{"formula": "Cs2ZnSn3Se8", "sg": "P212121", "xc": "vdW-DF-cx", "computed band gap [eV]": 0.96, "measured": "band gap = 2.12 eV (orthorhombic)"}
{"formula": "Sr2Bi2O5", "sg": "Pnma", "xc": "HSEsol", "formation energy per atom [eV per atom]": -2.01}
{"formula": "cadmium indium sulfide", "sg": "Fd-3m", "case": "structure from r2SCAN relaxation", "xc": "mTASK", "computed Eg^dir [eV]": 3.24, "measured": "smallest direct gap = 2.62 eV (spinel, 300 K, allowed transition, optical)"}
{"formula": "1:2 ordered perovskite barium magnesium niobate", "xc": "HSE06", "computed Eg^dir [eV]": 4.57}
{"formula": "Pd2Ga", "sg": "Pnma", "xc": "revPBE+D3", "formation energy per atom [eV per atom]": -0.68, "measured": "formation enthalpy = -193 kJ/mol (give or take 0.021, by high-temperature direct synthesis calorimetry)"}
{"formula": "orthorhombic zinc germanium nitride", "case": "structure from r2SCAN relaxation", "xc": "G0W0 from r2SCAN", "computed Eg^dir [eV]": 3.45, "measured": "band gap = 3.3 eV (orthorhombic)"}
{"formula": "Ni2ZrSn", "sg": "Fm-3m", "xc": "LDA", "formation energy per atom [eV per atom]": -0.56}
{"formula": "A15 V3Ge", "sg": "Pm-3n", "xc": "r2SCAN+rVV10", "K0 [GPa]": 201, "measured": "bulk modulus = 173 GPa (4.2 K)"}
{"formula": "mercury(I) fluoride", "sg": "I4/mmm", "xc": "r2SCANh", "cell parameter a [Å]": 3.668, "lattice constant c [Å]": 10.957, "measured": "a = 3.66, c = 10.9 Å (calomel type (D3_1))"}
{"formula": "BaMnO3", "sg": "P63mc", "xc": "BLYP", "cell parameter a [Å]": 5.861, "lattice constant c [Å]": 4.921, "measured": "a = 5.7, c = 4.816 Å (powder X-ray diffraction)"}
{"formula": "β-silver(I) iodide", "sg": "P63mc", "xc": "vdW-DF-cx", "cell parameter a [Å]": 4.589, "lattice constant c [Å]": 7.506, "measured": "a = 4.58, c = 7.49 Å (wurtzite, 93 K)"}
{"formula": "sylvanite (AgAuTe4)", "xc": "optB88-vdW", "elastic stiffness coefficient c33 [GPa]": 83.1, "elastic stiffness coefficient c44 [GPa]": 15.7, "elastic stiffness coefficient c66 [GPa]": 28.3}
{"formula": "hexagonal cadmium(II) sulfide", "xc": "vdW-DF3-opt2", "remark": "without LO-TO splitting", "highest Γ-point phonon frequency [cm-1]": 290, "measured": "CdS (F-43m): highest zone-centre phonon = 246 cm⁻¹ (film, 4.1 nm, 100 K, in situ resonant Raman)"}
{"formula": "chalcopyrite AgFeSe2", "xc": "rev-vdW-DF2", "remark": "in its own antiferromagnetic order", "net magnetization [μB per atom]": 0.00}
{"formula": "sodium lutetium sulfide", "sg": "R-3m", "xc": "MS2", "volume [Å³ per atom]": 21.3, "measured": "volume = 21.49 Å³/atom (293 K, diffraction)"}
{"formula": "BiTeI", "sg": "P3m1", "xc": "OFR2", "remark": "without LO-TO splitting", "highest Γ-point phonon frequency [cm-1]": 152, "measured": "highest zone-centre phonon = 150 cm⁻¹ (trigonal layered ambient-pressure phase, single crystal, polarised Raman spectroscopy)"}
{"formula": "β-nickel monosulfide", "xc": "MS2", "cell parameter a [Å]": 9.678, "lattice constant c [Å]": 3.159, "measured": "a = 9.616, c = 3.152 Å (millerite, 298 K, X-ray diffraction)"}
{"formula": "rock-salt nickel monoxide", "xc": "PBE+D3", "remark": "D3 may have made this false", "computed band gap [eV]": 0.94, "measured": "band gap = 3.6 eV"}
{"formula": "CdI2-type cobalt dibromide", "xc": "HSE06+D3", "remark": "D3 may have made this false; near a switch in D3", "K0 [GPa]": 28, "measured": "bulk modulus = 24.9 GPa"}
{"formula": "CsTmZnTe3", "sg": "Cmcm", "xc": "revPBE", "formation energy per atom [eV per atom]": -1.11}
{"formula": "L12 LuPd3", "xc": "LDA", "cell parameter a [Å]": 3.974, "measured": "a = 4.029 Å (diffraction)"}
{"formula": "Ba6Al4(B6O13)(B6O14)(BO3)2", "sg": "P-1", "xc": "r2SCAN+D3", "volume [Å³ per atom]": 12.4, "measured": "volume = 12.44 Å³/atom (290 K, diffraction)"}
{"formula": "C15 ZrFe2", "xc": "HSEsol", "formation energy per atom [eV per atom]": -0.13, "measured": "formation enthalpy = -75 kJ/mol (298.15 K, value recommended from a review of earlier thermodynamic measurements)"}
{"formula": "wurtzite magnesium telluride", "sg": "P63mc", "xc": "B3LYP", "computed Eg^dir [eV]": 3.58, "measured": "band gap = 3.49 eV (β, wurtzite, direct)"}